Calculated properties

We ran HISS on ZnPt2Y3 (No. 123) and found that its calculated band gap E_g is 0.00 eV.
We ran DFT (PBEsol) on ZnRbCsSe (No. 216) and found that its elastic stiffness constant C44 is 12.18 GPa, its Poisson's ratio (Voigt–Reuss–Hill average) is 0.284, its speed of sound (longitudinal, polycrystalline) is 2.508 km s⁻¹, its shear sound speed (polycrystalline) is 1.376 km s⁻¹ and its Debye characteristic temperature from elastic data is 139.7 K.
When Ti3CN2 (No. 71) is calculated with BEEF-vdW, the heat of formation is -1.43 eV atom⁻¹.
When Ti3HfC3N (Amm2) is calculated with HSE06 hybrid DFT (remark: doubtful: it includes the strain energy of another functional's geometry), the heat of formation is -1.22 eV atom⁻¹.
When VSe (No. 194) is calculated with MACE-MPA-0 (machine-learned potential) (remark: not the ground state), the cell volume per atom is 17.9 Å3/atom. When it is measured, the volume is 16.59 Å³/atom (diffraction).
When BiK2LiCl6 (No. 146) is calculated with SevenNet-0+D3(BJ) (machine-learned potential) (remark: doubtful), the cell volume per atom is 27.1 Å3/atom.
When Pd2HfMg (No. 225) is calculated with BEEF-vdW (remark: without LO-TO splitting), the highest phonon wavenumber at q = 0 (without LO–TO splitting) is 250 cm⁻¹.
We ran SevenNet-l3i5 (machine-learned potential) on ScBa2O3F (No. 129) and found that its lowest Γ-point phonon frequency excluding acoustic modes (imaginary reported as negative) is 43.14 cm⁻¹.
We ran r2SCAN meta-GGA on GaTi4SiN2 (No. 187) and found that its calculated band gap E_g is 0.00 eV.
When Ni2LaZnAs2 (No. 164) is calculated with MS0, the cell volume per atom is 16.4 Å3/atom.
We ran PET-OMat-S (machine-learned potential) on GaCd2AgS4 (No. 121) and found that its elastic stiffness constant C44 is 24.88 GPa, its Poisson's ratio (Voigt–Reuss–Hill average) is 0.349, its speed of sound (longitudinal, polycrystalline) is 4.193 km s⁻¹, its shear sound speed (polycrystalline) is 2.019 km s⁻¹ and its Debye characteristic temperature from elastic data is 233.9 K.
When Ge2Si (No. 119) is calculated with HSE06 hybrid DFT, the calculated min. direct gap is 1.083 eV.